Calculated properties

| formula | space group | case | functional | result | measured |
|---|---|---|---|---|---|
| V₂MoO₈ | Cm | 2D slab, 1 layer | r2SCAN+rVV10 | cleavage energy Ecl 0.49 J/m^2 | - |
| tetradymite-type Sb₂SeTe₂ | - | 2D slab, 3 layers | r2SCAN+D4 | computed E_gap 0.36 eV | bulk Sb2SeTe2 (R-3m): band gap = 0.34 eV (296 K, optical transmission) |
| TiBrCl | P4/nmm | (100)-oriented surface, 4.6 Å film | DFT (PBEsol) | E_vac − E_CBM 3.37 eV | - |
| HfSnO₄ | Pnc2 | (010)-oriented surface, 9.8 Å film | DFT (PBE) | E_surf 1.76 J/m^2 | - |
| GaAlNP | P3m1 | (112̄0)-oriented surface, 5.2 Å film | DFT-LDA | computed smallest valence-to-conduction band gap at the same k-point 1.524 eV | - |
| ordered Mg₀.₆Zn₀.₂Cd₀.₂O | P2/m | - | SevenNet-0 (machine-learned potential) | bulk modulus B0 152 GPa | - |
| ordered KSn₁.₂₅Si₁.₇₅P₃ | Pm | - | DFT (PBE) | directionally averaged hole effective mass (harmonic mean) 2.996 mₑ; mixing enthalpy with respect to Pnma KSn₃P₃ and Pnma KSi₃P₃ 18.45 meV/atom | - |
| ordered YSc₁.₅Al₀.₅N₃ | P3m1 | neutral Y on the Sc site (site 3 of 3), 36-atom cell | DFT-LDA | mean radial shift ⟨Δr⟩ of the defect's first neighbours (negative if inward) 0.078 Å; maximum change in position of a host atom 0.095 Å | - |
| YPtGa3 | I-4m2 | (100) surface, 8.1 Å film | DFT (PBEsol) | E_surf 1.34 J/m^2 | - |
| ZrN | - | slab model of the (101̄0) surface, about 8 Å thick, with Mo for the outermost Zr | r2SCAN meta-GGA | density of states within about 0.2 eV of the Fermi energy 0.337 states/eV per atom; near-EF spin polarization 16.31 %; largest single-site spin moment (m_max) 0.594 μ_B | - |
| GeBiSbTe4 | R3m | sheet, 1 layer | HSEsol | computed E_gap 1.19 eV | bulk GeBiSbTe4 (trigonal, R-3m): band gap = 0.2 eV |
| ordered In₀.₅Ga₀.₅Se | R3m | - | PBE+D3(BJ) | V/N 26.7 Å3/atom | - |
| Li₆ZnO₄ | P4₂/nmc | Al incorporated on the Zn sublattice, 1 in 4 | DFT (PBE) | substitutional energy -1.34 eV | - |
| In₄Ga₂As₅Sb | P3m1 | - | DFT (PBE) | cell length a 4.325 Å; lattice constant c 21.19 Å | - |
| ScInS3 | Cm | (010) surface, 5.7 Å film | DFT-LDA | IP 6.06 eV | - |
| ordered Zr₀.₅Ti₀.₅Si | Pmn2₁ | (010)-oriented surface, 6.8 Å film | DFT (PBE) | mean nearest-neighbor separation 2.501 Å; z_max − z_min of the slab's atomic positions 5.193 Å; min. internuclear distance 2.416 Å | - |